compound & symmetry & system & method & remark & result & experiment \\
\hline
W$_{3}$MoS$_{3}$Se$_{5}$ & P3m1, trigonal & - & HSE06+D3(BJ) & doubtful & calculated smallest direct gap 0.634 eV & - \\
CrNbHfN$_{3}$ & C2/c, monoclinic & - & HSE06 & - & density of states within about 0.4 eV of the Fermi level 0.214 states/eV per atom; spin polarisation near the Fermi level 19.08 %; largest spin moment on one atom 2.772 μB & - \\
AlMgB$_{4}$ & P6/mmm, hexagonal & - & r²SCAN & - & volume 8.9 Å³/atom & - \\
IrPtGe2Si2 & R-3m & on the lattice of IrNiGe2Si2 & optB88-vdW & - & density of states within about 0.2 eV of the Fermi level 0.197 states/eV per atom & - \\
CS2 & P42/mnm & at 2 GPa & DD-PBE0 & - & calculated smallest direct gap 4.415 eV & - \\
TiZr$_{3}$O$_{8}$ & Cmmm, orthorhombic & - & PBEsol & - & shear modulus (Hill average) 98.61 GPa; Young's modulus (Hill average) 256.5 GPa; Poisson's ratio (Hill average) 0.300; longitudinal speed of sound in a polycrystal 8.191 km/s; transverse speed of sound in a polycrystal 4.374 km/s & - \\
ZrMnO4 & P21/c & at 1.5 GPa & r²SCAN & - & hole mass (harmonic mean over directions) 2.570 m_e; largest spin moment on one atom 2.788 μB & - \\
UAsTe & I4/mmm, tetragonal & - & r²SCAN & doubtful; without LO-TO splitting & top optical phonon 183 cm-1 & - \\
higher manganese silicide Mn$_{4}$Si$_{7}$ & - & -0.8% strain applied along the [001] axis & AM05 & - & calculated smallest direct gap 0.794 eV & Mn4Si7 (P-4c2): smallest direct gap 0.9 eV (film, optical absorption) \\
carbonyl sulfide (COS) & R3m, rhombohedral & - & rev-vdW-DF2 & without LO-TO splitting & top optical phonon 1999 cm-1 & COS (R3m): highest zone-centre phonon 2004 cm⁻¹ (film, 65 K, infrared transmission at normal incidence) \\
Al$_{7}$GaP$_{2}$As$_{6}$ & Pm, monoclinic & ε$_{biax}$ = +2% in the (100) plane, all other strains zero & TASK & - & calculated band gap 2.25 eV & - \\
beta-MoSi2 & P6222 & -0.5% uniaxial strain along [11-20] & PBEsol & - & volume 13.2 Å³/atom & unstrained MoSi2 (I4/mmm): volume 13.42 Å³/atom (diffraction) \\
InAgMgTe$_{3}$ & Cm, monoclinic & at the lattice parameters of MgAgGaTe$_{3}$ & GW (G0W0@r2SCAN) & - & calculated band gap 1.53 eV & - \\
Lu2O2Se & P-3m1 & - & SevenNet-l3i5 (machine-learned potential) & - & energy of formation -3.15 eV/atom & - \\
helium (He) & Im$\bar{3}$m, cubic & - & evGW0@r2SCAN & - & calculated band gap 28.09 eV & - \\
Pd3Sn & Fm-3m & - & r²SCAN & - & volume 16.1 Å³/atom & Pd3Sn (Pm-3m): volume 15.71 Å³/atom (diffraction) \\